AM05 predicts that 4H-Cu (remark: without LO-TO splitting) has a highest phonon wavenumber at q = 0 (without LO–TO splitting) of 282 cm-1.

non-SCC DFTB (tight binding) gives beta-quartz SiO$_2$ (remark: without LO-TO splitting) a highest phonon wavenumber at q = 0 (without LO–TO splitting) of 1211 cm-1. In the lab, SiO2 (P42/mnm) shows a highest zone-centre phonon of 966.2 cm⁻¹ (Raman).

PET-MAD-S 1.6 (machine-learned potential) predicts that Zr$_5$SiN$_8$ [I$\bar{4}$] (remark: without LO-TO splitting) has a highest phonon wavenumber at q = 0 (without LO–TO splitting) of 792 cm-1.

PET-OMat-S (machine-learned potential) predicts that SrCeAlO$_4$ [I4mm] (remark: without LO-TO splitting) has a highest phonon wavenumber at q = 0 (without LO–TO splitting) of 656 cm-1.

SevenNet-0 (machine-learned potential) predicts that delafossite CuRhO$_2$ (remark: without LO-TO splitting) has a highest phonon wavenumber at q = 0 (without LO–TO splitting) of 587 cm-1.

DFT-PBE gives La$_2$Sn [P6$_3$/mmc] (using the La$_2$Pb cell parameters) (remark: without LO-TO splitting) a highest phonon wavenumber at q = 0 (without LO–TO splitting) of 118 cm-1.

PET-OMat-S (machine-learned potential) gives MnCoPt$_3$Ni$_3$ [P$\bar{4}$m2] (remark: without LO-TO splitting) a highest phonon wavenumber at q = 0 (without LO–TO splitting) of 242 cm-1.

SevenNet-0 (machine-learned potential) predicts that MgCdZrGeO$_6$ [R3] (remark: without LO-TO splitting) has a highest phonon wavenumber at q = 0 (without LO–TO splitting) of 702 cm-1.

DFT (r2SCAN) gives IrSi$_2$ [Fm$\bar{3}$m] (uniaxial [001] strain of -1.2%) (remark: without LO-TO splitting) a highest phonon wavenumber at q = 0 (without LO–TO splitting) of 319 cm-1.

SevenNet-l3i5 (machine-learned potential) gives Nb$_2$Se$_5$ [C2/m] (remark: without LO-TO splitting) a highest phonon wavenumber at q = 0 (without LO–TO splitting) of 263 cm-1.

PET-OMat-S (machine-learned potential) gives ordered K$_{1.5}$Li$_{1.5}$Bi [P$\bar{6}$m2] (remark: without LO-TO splitting) a highest phonon wavenumber at q = 0 (without LO–TO splitting) of 221 cm-1.

DFT-PBE gives ordered In$_{0.5}$Al$_{0.5}$Sb [P$\bar{4}$m2] (biaxial ε$_∥$ = -1.5%, (001) plane) (remark: without LO-TO splitting) a highest phonon wavenumber at q = 0 (without LO–TO splitting) of 306 cm-1.

MACE-MPA-0 (machine-learned potential) predicts that NaCaSb [P4/nmm] (remark: without LO-TO splitting) has a highest phonon wavenumber at q = 0 (without LO–TO splitting) of 198 cm-1.

PET-OMat-S (machine-learned potential) gives PtPdSn$_2$ [P$\bar{3}$m1] (remark: without LO-TO splitting) a highest phonon wavenumber at q = 0 (without LO–TO splitting) of 195 cm-1.

MACE-MPA-0 (machine-learned potential) predicts that FePtNi$_2$ [Fm$\bar{3}$m] (remark: without LO-TO splitting) has a highest phonon wavenumber at q = 0 (without LO–TO splitting) of 201 cm-1.

GFN1-xTB (tight binding) predicts that CaF2-type CoSi$_2$ (remark: without LO-TO splitting) has a highest phonon wavenumber at q = 0 (without LO–TO splitting) of 336 cm-1.

DFT-PBEsol gives LiPtAuGa [F$\bar{4}$3m] (remark: without LO-TO splitting) a highest phonon wavenumber at q = 0 (without LO–TO splitting) of 359 cm-1.

SevenNet-0 (machine-learned potential) gives LiRuN [P6$_3$mc] (biaxial ε$_∥$ = +2.4%, (0001) plane) (remark: without LO-TO splitting) a highest phonon wavenumber at q = 0 (without LO–TO splitting) of 405 cm-1.

vdW-DF2 gives a two-dimensional crystal of CdI$_2$ (remark: without LO-TO splitting) a highest phonon wavenumber at q = 0 (without LO–TO splitting) of 137 cm-1.

DFT-PBE gives ordered Mg$_{0.5}$Zn$_{0.5}$O [P3m1] (uniaxial [1$\bar{1}$00] strain of -0.5%) (remark: without LO-TO splitting) a highest phonon wavenumber at q = 0 (without LO–TO splitting) of 517 cm-1.

MACE-MPA-0 (machine-learned potential) predicts that Mg2CdZnO4 [P4mm] (remark: without LO-TO splitting) has a highest phonon wavenumber at q = 0 (without LO–TO splitting) of 531 cm-1.

DFT-PBE predicts that open-framework Si (Si24) (biaxial ε$_∥$ = -0.75%, (001) plane) (remark: without LO-TO splitting) has a highest phonon wavenumber at q = 0 (without LO–TO splitting) of 528 cm-1. In experiments on unstrained Si (diamond, Fd-3m), the highest zone-centre phonon is 520.2 cm⁻¹ (single crystal, 298 K, Raman scattering).

GFN1-xTB (tight binding) predicts that Al4PAs3 [Amm2] (remark: without LO-TO splitting) has a highest phonon wavenumber at q = 0 (without LO–TO splitting) of 393 cm-1.

SevenNet-l3i5 (machine-learned potential) gives Tl₃RuF₆ [Fm-3m] (remark: without LO-TO splitting) a highest phonon wavenumber at q = 0 (without LO–TO splitting) of 467 cm-1.

GFN1-xTB (tight binding) predicts that Al$_2$GaAs$_3$ [I$\bar{4}$m2] (biaxial ε$_∥$ = +1%, (110) plane) (remark: without LO-TO splitting) has a highest phonon wavenumber at q = 0 (without LO–TO splitting) of 349 cm-1.

PET-OMat-S (machine-learned potential) predicts that NaCl [P6$_3$mc] (using the AgCl cell parameters) (remark: without LO-TO splitting) has a highest phonon wavenumber at q = 0 (without LO–TO splitting) of 233 cm-1. As measured, NaCl (Fm-3m) has a highest zone-centre phonon of 164 cm⁻¹ (film, far-infrared transmission).

GFN1-xTB (tight binding) gives wurtzite BP [P63mc] (+1.5% uniaxial strain along [11-20]) (remark: without LO-TO splitting) a highest phonon wavenumber at q = 0 (without LO–TO splitting) of 783 cm-1. Experimentally, unstrained BP (zinc blende, F-43m) has a highest zone-centre phonon of 794 cm⁻¹ (300 K, Raman scattering).

DFT-PBEsol predicts that BaTiO3 [Amm2] (+1% biaxial strain in the (010) plane) (remark: without LO-TO splitting) has a highest phonon wavenumber at q = 0 (without LO–TO splitting) of 529 cm-1. When unstrained BaTiO3 (Amm2) is measured, the highest zone-centre phonon is 532 cm⁻¹ (Raman scattering).

SevenNet-0 (machine-learned potential) predicts that LuCeSn$_6$ [P4/mmm] (remark: without LO-TO splitting) has a highest phonon wavenumber at q = 0 (without LO–TO splitting) of 80 cm-1.

DFT (r2SCAN) gives YAuAl [F$\bar{4}$3m] (remark: without LO-TO splitting) a highest phonon wavenumber at q = 0 (without LO–TO splitting) of 211 cm-1.

PBE+D3 predicts that Hg3SSeTe [P3m1] (remark: without LO-TO splitting) has a highest phonon wavenumber at q = 0 (without LO–TO splitting) of 236 cm-1.

PET-OMAD-S (machine-learned potential) gives TaP [I4$_1$md] ([100]–[001] shear strain: +1.12%) (remark: without LO-TO splitting) a highest phonon wavenumber at q = 0 (without LO–TO splitting) of 395 cm-1. As measured, unstrained TaP (I41md) has a highest zone-centre phonon of 411 cm⁻¹ (single crystal, Raman at room temperature).